First-principles data

| Crystal | Space group | System | Theory | Remark | Result | experiment |
|---|---|---|---|---|---|---|
| LaY3P4 | R-3m | - | r2SCAN+rVV10 | - | ΔHf -1.9 eV/atom | - |
| LiYZrO4 | Pmc21 | - | DFT-r2SCAN | - | calculated VBM–CBM gap 2.6 eV | - |
| K2NiH4 | I4/mmm | - | DFT-r2SCAN | - | mass density 1.94 g/cc; E_compound − E_competing phases 6 meV per atom; E_coh per atom 2.50 eV/atom | - |
| NaCdCl3 | R-3 | - | r2SCAN+rVV10 | - | cell volume per atom 24 A^3/atom | - |
| CaMn2N2 | P-3m1 | - | DFT-r2SCAN | - | mass density 4.68 g/cc; E_compound − E_competing phases 63 meV per atom; E_coh per atom 4.36 eV/atom | - |
| Ca3SbN | Pm-3m | - | DFT-PBE | - | cell volume per atom 23 A^3/atom | volume 22.87 Å³/atom (diffraction) |
| KGdSiS4 | P21 | - | DFT-r2SCAN | - | calculated VBM–CBM gap 3.0 eV | - |
| Cs3Au3Sb2 | R-3m | - | DFT-HSE06 | - | ΔHf -0.5 eV/atom | - |
| Ti2NbInB4 | P3m1 | no spin | DFT-PBE | - | ΔHf -0.8 eV/atom | - |
| Sr2TeI2 | R-3m | - | DFT-HSE06 | - | calculated direct band gap 4.13 eV | - |
| Sr5NiZn4 | P-1 | - | DFT-r2SCAN | - | cell volume per atom 30 A^3/atom | - |
| YAl2 (yttrium dialuminide) | Fd-3m | - | DFT-r2SCAN | - | net spin moment 0.0 μB/atom | - |
| ThFe2CAs | Cmcm | - | DFT-r2SCAN | - | net spin moment 0.0 μB/atom | - |
| EuAlO(BO3) | P-6 | - | DFT-r2SCAN | - | mass density 5.34 g/cc; E_compound − E_competing phases 66 meV per atom; E_coh per atom 6.38 eV/atom | - |
| monoclinic chromium triiodide | - | - | r2SCAN+rVV10 | - | cell volume per atom 34 A^3/atom | - |
| Ac2MnFeO6 | P-1 | transition: Curie | r2SCAN+U fit to orders, Monte Carlo | - | TC (energy-mapping method) 447 K | - |
| SmRu | Pnma | - | DFT-PBE | 4f levels left out | calculated VBM–CBM gap 0.0 eV | - |
| Zr2V3Ga | P63/mmc | - | DFT-r2SCAN | - | maximum magnetic moment on an individual atom 1.42 Bohr magnetons; magnitude of the spin polarisation of the Fermi-level density of states 0.0 % | - |
| BaIBr (barium bromoiodide) | Pnma | - | DFT-HSE06 | - | cell volume per atom 38 A^3/atom | - |
| LuAc3Te6 | R-3c | - | r2SCAN+rVV10 | - | cell volume per atom 35 A^3/atom | - |
| Tl4Au3Te4 | P2/m | - | r2SCAN+rVV10 | - | cell volume per atom 30 A^3/atom | - |
| SrCdBi2 | I4/mmm | - | DFT-r2SCAN | - | ΔHf -0.6 eV/atom | - |
| NaLiAl2S4 | Pc | - | DFT-HSE06 | - | calculated VBM–CBM gap 5.0 eV | - |
| zircon-type yttrium arsenate | - | - | DFT-PBE | - | cell volume per atom 13 A^3/atom | volume 12.40 Å³/atom (diffraction) |
| CoPdH2 | R-3m | - | DFT-r2SCAN | - | cell volume per atom 8 A^3/atom | - |
| dwornikite (NiSO4·H2O) | - | - | r2SCAN+U+rVV10 | - | net spin moment 0.0 μB/atom | - |
| CdS2O7 (cadmium disulfate) | P21/c | start: r²SCAN | GW (G0W0 from r2SCAN) | - | calculated VBM–CBM gap 7.9 eV | - |
| Ca3Mn4Si4 | I4/mmm | - | r2SCAN, by a search for non-collinear orders | - | net magnetic moment (non-collinear calculation) 0.00 μB per formula unit | - |
| W2FeNiB2 | Pmn21 | - | DFT-r2SCAN | - | cell volume per atom 10 A^3/atom | - |
| RbPbF3 (rubidium lead fluoride) | R-3 | - | DFT-HSE06 | - | net spin moment 0.0 μB/atom | - |
| BaBiF6 | R-3 | - | DFT-r2SCAN | - | optical dielectric constant calculated with r2SCAN 3.00 | - |
| Rb2NiC2 | P-3m1 | - | r2SCAN+rVV10 | - | calculated VBM–CBM gap 0.6 eV | - |